DFT results

* trigonal GaBPAs (P3m1): PBEsol volume 16.7 Å^3/atom
* orthorhombic Pt2NiAg2Cu7 (Pmm2): r2SCAN+rVV10 volume 12.9 Å^3/atom
* monoclinic Ta2WS6 (Cm), ε_biax = -2% in the (001) plane: PBE+D3(BJ) volume 17.5 Å^3/atom
* tetragonal Mn2PdZn (P4/mmm), ε_biax = +1% in the (001) plane: PET-OMat-S (machine-learned potential) volume 14.8 Å^3/atom
* trigonal CdHg3S2Se2 (P3m1): PET-OMAD-S (machine-learned potential) volume 26.9 Å^3/atom
* hexagonal Nb5CN4 (P-6m2), P = 6 GPa: PBEsol volume 10.6 Å^3/atom
* tetragonal ZrHfN2 (P4/mmm): PBEsol volume 11.6 Å^3/atom
* Cu3PS4 (Pmn21): r²SCAN volume 17.1 Å^3/atom; vs measured: volume = 17.52 Å³/atom (diffraction)
* beta-GeTe: LDA volume 25.2 Å^3/atom; vs measured: volume = 27.27 Å³/atom (diffraction)
* orthorhombic SnGe (Imm2), under uniaxial strain of +2% in the [010] direction: PBEsol volume 28.8 Å^3/atom
* ScLuAl2O6 (Pmma), at 2 GPa: PET-OMAD-S (machine-learned potential) volume 9.6 Å^3/atom
* C1b MnPtSn, P = 6 GPa: PBEsol volume 18.2 Å^3/atom; vs measured: MnPtSn (F-43m) at ambient pressure: volume = 20.48 Å³/atom (diffraction)